Calculated properties

crystal  space group  case  functional  remark  result  observed
RbLiSn2Cl6  P4/mmm  at 3 GPa  RPBE  -  volume per atom 32.6 A^3/atom  -
Zn3SSeTe  Imm2  -  GGA-PBEsol  doubtful  ε_s 10.7  -
TaNbC  P3m1  -  revTPSS  -  volume per atom 13.9 A^3/atom  -
NaTi2CP  P4mm  -  GGA-PBEsol  -  volume per atom 18.7 A^3/atom  -
zincblende zinc monoxide  -  (111) biaxial strain, ε = +2%  PET-MAD-S 1.6 (machine-learned potential)  -  volume per atom 12.1 A^3/atom  unstrained ZnO (P63mc): volume = 11.90 Å³/atom (293 K, diffraction)
TiGeO4  Cmmm  (100) biaxial strain, ε = -1%  GGA-PBE  doubtful  ε_s 159.7  -
Sn2SSe  R-3m  R-3m-type order, 25% pairs of dissimilar atoms  GGA-PBE  -  E_f -0.43 eV/atom  -
MgZn3O4  P3m1  (0001) biaxial strain, ε = -1.2%  GGA-PBEsol  -  volume per atom 11.7 A^3/atom  -
CdZnO2  P4/mmm  pressure: 6 GPa  revTPSS  -  DOS near E_F (about ±0.2 eV) 0.075 states/eV per atom  -
AgLiO  P6_3/mmc  -  optB88-vdW  -  volume per atom 11.7 A^3/atom  -
CdZnC4N4S4  I-4  (001) biaxial strain, ε_∥ = +2.4%, ε_⊥ = 0  GGA-PBE  -  computed VBM–CBM gap 3.71 eV  -
SnBiSbTe4  -  2D sheet  r²SCAN  -  computed VBM–CBM gap 0.90 eV  -